DFT results

PBE run on HfZr2SiO8 in P-4m2 (remark: doubtful) finished: directionally averaged hole effective mass (harmonic mean) = 1.335 m_e
RPBE run on InGaSTe in Pmn2_1, -3% strain applied along the [100] axis (remark: doubtful) finished: theoretical energy gap = 0.78 eV
PET-OMat-S (machine-learned potential) run on Pb2TiMnO6 in P4/mmm finished: bulk modulus B0 = 153 GPa
PBE+D3(BJ) run on Al4TeSe2S, atomically thin sheet finished: directionally averaged hole effective mass (harmonic mean) = 0.239 m_e
PBE run on β-quartz silica, +1.5% (10-10) biaxial strain finished: E(ε) − E(0) = 3.971 meV per atom, average in-plane stress (tensile positive) = 3.032 GPa
MACE-MPA-0 (machine-learned potential) run on Al2InGaO6 in P-3m1, -0.8% (0001) biaxial strain finished: atomic volume = 10.4 Å³/atom
MACE-MPA-0 (machine-learned potential) run on Ni5Ge2Si3 in C2/m finished: formation energy per atom = -0.28 eV atom⁻¹
r2SCAN run on Sr3HfZr2O9 in P4/mmm, +2% uniaxial strain along [001], other dimensions held finished: directionally averaged hole effective mass (harmonic mean) = 1.327 m_e, E(ε) − E(0) = 5.566 meV per atom, stress along the uniaxial loading direction (positive for tension) = 6.368 GPa
r2SCAN run on GeSc2Te4 in Cmme (remark: doubtful: it includes the strain energy of another functional's geometry) finished: formation energy per atom = -0.93 eV atom⁻¹
MACE-MPA-0 (machine-learned potential) run on CuCo in P-6m2 finished: formation energy per atom = 0.15 eV atom⁻¹
PBEsol run on Mo2SSe3, atomically thin sheet, uniaxially strained in-plane by -1%, normal to a shortest lattice vector finished: E(ε) − E(0) = 1.242 meV per atom, 2D uniaxial stress σ (positive in tension) = -1.212 N/m
PBEsol run on Ni4SiGe3 in Pm, 3 GPa finished: cell length a = 5.223 Å, unit-cell parameter b = 3.424 Å, cell parameter along the c axis = 5.629 Å, density = 7.930 g cm⁻³, avg. NN distance rNN = 2.300 Å, d_min(Ni–first shell) = 2.253 Å
PBE run on HfSnS4 in I4_1/a finished: density = 5.532 g cm⁻³, avg. NN distance rNN = 2.499 Å, cell length a = 6.203 Å, cell parameter along the c axis = 13.27 Å, minimum Sn–neighbor distance d_min = 2.480 Å
GLLB-SC run on 8H-ZnS in P63mc finished: effective mass of electrons = 0.21 m_e; vs experimental value: ZnS (F-43m): electron mass = 0.2 m_e (infrared cyclotron resonance in pulsed fields)
PBE0@PBE run on GaSe (gallium selenide), atomically thin sheet finished: theoretical energy gap = 3.66 eV
PBEsol run on Ni2Cu5 in C2/m, +1.2% (001) biaxial strain finished: DOS near EF (about ±0.2 eV) = 0.528 states/eV per atom, E(ε) − E(0) = 2.194 meV per atom, average in-plane stress (tensile positive) = 2.567 GPa
r2SCAN run on ε-zirconium dihydride, 4 GPa finished: atomic volume = 8.9 Å³/atom; vs experimental value: ZrH2 (I4/mmm) at ambient pressure: volume = 9.13 Å³/atom (diffraction)
PBE run on LuMn2Fe2Ge2 in P2_12_12 finished: cell length a = 6.784 Å, unit-cell parameter b = 7.543 Å, cell parameter along the c axis = 3.935 Å
PBEsol run on Hf2NbVN4 in C2/m finished: atomic volume = 10.5 Å³/atom
PBE+SOC run on Cs2Pb2Cl3Br3 in P4mm finished: theoretical energy gap = 0.71 eV; vs experimental value: CsPbBr1.5Cl1.5 (alloy, Pnma): band gap = 2.6 eV (diffuse reflectance)
PBE run on YSc2In2N5 in R-3m, -1.5% (0001) biaxial strain, out-of-plane dimension fixed finished: theoretical energy gap = 1.25 eV
PET-OMat-S+D3(BJ) (machine-learned potential) run on Zn8S5Se3 in P3m1, +1% (0001) biaxial strain finished: atomic volume = 20.9 Å³/atom
PBEsol run on VW in Cmmm finished: DOS near EF (about ±0.4 eV) = 0.843 states/eV per atom
PBE run on SC16 aluminum arsenide finished: bulk modulus B0 = 66 GPa; vs experimental value: AlAs (F-43m): bulk modulus = 77.2 GPa
vdW-DF run on simple cubic bismuth finished: DOS near EF (about ±0.2 eV) = 0.631 states/eV per atom, mean Fermi velocity ⟨vF⟩ = 15.35 10⁵ m/s
PBE run on Ga3Al3N5P in P3m1, -1% uniaxial strain along [1-100] finished: cell length a = 3.244 Å, cell parameter along the c axis = 16.22 Å, density = 4.366 g cm⁻³, avg. NN distance rNN = 1.971 Å, d_min(P–first shell) = 2.223 Å, distance from P to its farthest first-shell neighbor = 2.386 Å
PET-MAD-S 1.6 (machine-learned potential) run on Pb4SnTe5 in I4/mmm (remark: without LO-TO splitting) finished: ω_max(Γ) = 115 cm^-1
RPBE run on HfTi3O8 in P3m1 finished: theoretical minimum direct band gap = 3.475 eV
GFN1-xTB (tight binding) run on W3MoS8 in Imm2, -2% strain applied along the [100] axis finished: directionally averaged hole effective mass (harmonic mean) = 1.044 m_e
PBEsol run on MgZrBi2 in R-3m, uniaxially strained by +1% along [0001], zero transverse strain finished: avg. NN distance rNN = 3.002 Å, d_min(Mg–first shell) = 3.020 Å, distance from Mg to its farthest first-shell neighbor = 3.020 Å
revPBE run on Pb4SSe3 in Imm2 finished: theoretical energy gap = 1.13 eV
optB88-vdW run on bcc Fe in Im-3m finished: θD from the mean sound velocity = 481.3 K; vs experimental value: Debye temperature = 470 K (α (bcc), ferromagnetic)